Simulation summary

At the mTASK level, TiNiO3 in R32, No. 155 (R32 atomic arrangement with 75% mixed pairs) shows a magnetic moment per atom of 0.40 Bohr magnetons per atom. When TiNiO3 (R-3) is measured, the saturation moment per atom is 0.446 μB (in a saturating field, 1.5 K, pulsed-field magnetisation).
According to HSE06+D3(BJ), C12H24MnN6O2S4 in P21/c, No. 14 has a magnetic moment per atom of 0.10 Bohr magnetons per atom.
At the DFT-r2SCAN level, In3Cu2Ti3 in P-62m, No. 189 (+1.6% equibiaxial strain in (0001), other strain components zero) shows a magnetic moment per atom of 0.13 Bohr magnetons per atom.
At the rev-vdW-DF2 level, MnTiTe4 in C2/m, No. 12 (-1.6% (100) biaxial strain) shows a magnetic moment per atom of 0.43 Bohr magnetons per atom.
At the vdW-DF2 level, ordered MoTaS1.5Te2.5 in P3m1, No. 156 shows a magnetic moment per atom of 0.08 Bohr magnetons per atom.
At the DFT-HSE06 level, GaNiLa2O6 in C2/m, No. 12 (ferromagnetic configuration) shows a magnetic moment per atom of 0.10 Bohr magnetons per atom.
According to DFT-PBEsol, LuNi5 in P6/mmm has a magnetic moment per atom of 0.23 Bohr magnetons per atom.
According to DFT-r2SCAN, Li2Co5Fe in I4/mmm, No. 139 has a magnetic moment per atom of 1.36 Bohr magnetons per atom.
At the MS2 level, PdPtFe6 in Fm-3m, No. 225 (+1.5% axial strain in the [001] direction) shows a magnetic moment per atom of 2.22 Bohr magnetons per atom.
According to MS-B86bl, Fe2CrSi3 in Cmmm, No. 65 has a magnetic moment per atom of 0.85 Bohr magnetons per atom.
According to DFT-PBEsol, SnAu2U in R-3m, No. 166 (+0.75% axial strain in the [1-100] direction) has a magnetic moment per atom of 0.00 Bohr magnetons per atom.
According to DFT-HSE06, MnSrAs in P4/nmm, No. 129 (under 4.5 GPa) (remark: doubtful: it relaxed to a cell whose proportions differ from the given one's by over 8%) has a magnetic moment per atom of 1.34 Bohr magnetons per atom.